1. CuYAs2 [P4/nmm, No. 129], substitutional Sn on the As site (Sn_{As}) (4-fold site), on 1 of 16 sublattice sites: PBE substitution energy 1.47 eV
2. CoPtO2 (11-20) surface [R-3m, No. 166], 7.0 Å slab: PW91 work function 4.44 eV
3. ordered TiTe0.25S0.75 [P-6m2, No. 187], substitutional W on the Ti site (W_{Ti}) (3-fold site), W doping level: 6.25%: r²SCAN density of states within about 0.4 eV of the Fermi level 0.697 states/eV per atom
4. wurtzite magnesium selenide (11-20) surface, 10.6 Å slab: HSE06@PBE theoretical band gap 3.73 eV [observed: bulk MgSe (zincblende, F-43m): band gap = 4.0 eV]
5. CdHgTe2 [P3m1]: LDA energy of formation -0.24 eV per atom
6. CsCl-type CoSi [Pm-3m], (110) surface, 7.8 Å film: MACE-MPA-0 (machine-learned potential) surface energy 1.12 J/m²
7. PtSeTe [P3m1, No. 156]: PBE+D3(BJ) (remark: doubtful) density of states within about 0.4 eV of the Fermi level 0.331 states/eV per atom
8. Nb2Ta2PN3 [C2, No. 5]: PBE (remark: doubtful: it includes the strain energy of another functional's geometry) energy of formation -0.98 eV per atom
9. zinc aluminate [Cmcm, No. 63], substitutional Cu on the Zn site (Cu_{Zn}), on 1 of 6 sublattice sites: PBEsol theoretical widest gap near the Fermi level 2.317 eV, theoretical gap between filled and empty levels 0.826 eV
10. Pt2LaGeSi [Pmm2, No. 25]: PBE (remark: doubtful: it includes the strain energy of another functional's geometry) energy of formation -0.98 eV per atom
11. Zn2CdTe3 [I-4m2, No. 119]: HSE06@PBE theoretical smallest direct gap 1.868 eV
12. HfZrSe2Te2 [Pm]: LDA (remark: doubtful: it includes the strain energy of another functional's geometry) energy of formation -1.13 eV per atom
13. ordered Sc0.5Al0.5N, slab cut parallel to the (11-20) plane, ~9 Å thick ({110} of the parent cubic lattice), outermost Al replaced by In: HSE06 theoretical band gap 1.44 eV
14. ordered W0.5Mo0.5SSe [Cm, No. 8], two-dimensional crystal, thickness of 5 layers: r2SCAN+D3(BJ) cleavage energy 0.48 J/m²
15. TiNbO4 [Cm, No. 8]: r²SCAN density 4.477 g/cm³, mean distance to the nearest neighbour 1.906 Å, lattice constant a 12.01 Å, lattice constant b 3.967 Å, lattice constant c 6.632 Å, β of the conventional cell 106.0 °
16. stishovite (SiO2) [P42/mnm], neutral Si vacancy, 24-atom cell: PBE (remark: doubtful: the moment doesn't fit the electron count, so bands are partly filled on this k-mesh) net spin moment of the cell 3.489 μB, largest spin moment on one atom 0.541 μB
17. PtPdS2 [Pmm2, No. 25], substitutional Sb on the Pt site (Sb_{Pt}) (site 2 of 2), on 1 of 8 sublattice sites: PBEsol substitution energy 0.67 eV
18. Zn3Cd2MgO6 [Cm, No. 8]: revPBE+D3(BJ) (remark: doubtful: it includes the strain energy of another functional's geometry) energy of mixing from MgZnO2 and CdZnO2 in the R3m structure -3.138 meV/atom
19. SrCaHfGeO6 [F-43m]: GW (G0W0@PBEsol) theoretical band gap 6.39 eV
20. orthorhombic nickel monosilicide [Pnma, No. 62], substitutional Ga on the Si site (Ga_{Si}), 12.5% Ga doping, -0.5% biaxial strain in the (001) plane: PBEsol density of states within about 0.4 eV of the Fermi level 0.262 states/eV per atom
21. ordered Ga0.25Al0.75N [P3m1, No. 156]: HSE06@PBE theoretical smallest direct gap 4.508 eV [observed: Ga0.25Al0.75N (alloy, wurtzite, P63mc): band gap = 5.25 eV (film, 300 K, deep-UV photoluminescence)]
22. Ni [Fm-3m], In substituting for Ni, 12.5% In: revTPSS (remark: doubtful) net spin moment of the cell 2.933 μB
23. ZrHf2Se6 [C2/m, No. 12], two-dimensional crystal, 1L: PBE0@PBE electron affinity 4.30 eV
24. NiCoGeSi (001) surface [P2_1, No. 4], 13.8 Å slab: MACE-MPA-0 (machine-learned potential) surface energy 1.07 J/m²
25. antimony pentoxide [C2/c, No. 15], substitutional Ti on the Sb site (Ti_{Sb}), on 1 of 8 sublattice sites: PET-OMat-S (machine-learned potential) substitution energy -3.80 eV
26. vacancy-ordered double perovskite Rb2TeCl6 [Fm-3m]: LDA theoretical band gap 2.50 eV [observed: optical gap = 2.38 eV (300 K, diffuse reflectance)]
27. GeSiO4 [C2], (001) surface, 12.7 Å film: PBE+D3(BJ) (remark: doubtful: it includes the strain energy of another functional's geometry) surface energy 1.31 J/m²
28. rocksalt indium monotelluride: PET-MAD-S 1.6 (machine-learned potential) longitudinal speed of sound in a polycrystal 3.010 km/s, transverse speed of sound in a polycrystal 1.494 km/s, elastic Debye temperature 160.2 K [observed: InTe (I4/mcm): Debye temperature = 169 K (single crystal, calorimetric, T^3 term of the specific heat)]
29. MoHfP2 [Imm2, No. 44]: PBE density of states within about 0.2 eV of the Fermi level 0.199 states/eV per atom, mean Fermi velocity 2.949 10⁵ m/s
30. MoWSe4 [P-6m2], neutral W vacancy, 24-atom cell: PBE+D3(BJ) (remark: doubtful: the moment doesn't fit the electron count, so bands are partly filled on this k-mesh) theoretical gap between filled and empty levels 0.000 eV
31. wurtzite magnesium oxide (11-20) surface, 9.9 Å slab: LDA (remark: doubtful: it includes the strain energy of another functional's geometry) surface energy 1.69 J/m² [observed: MgO (Fm-3m): mean surface energy = 1.04 J/m² (powder, smoke particles, heat of solution)]
32. ordered Si0.5Ge2.5C2 [Cm, No. 8]: PET-OMAD-S (machine-learned potential) shear modulus (Hill average) 60.47 GPa, Young's modulus (Hill average) 155.0 GPa, highest zone-centre vibration of the computed cell 1010 cm⁻¹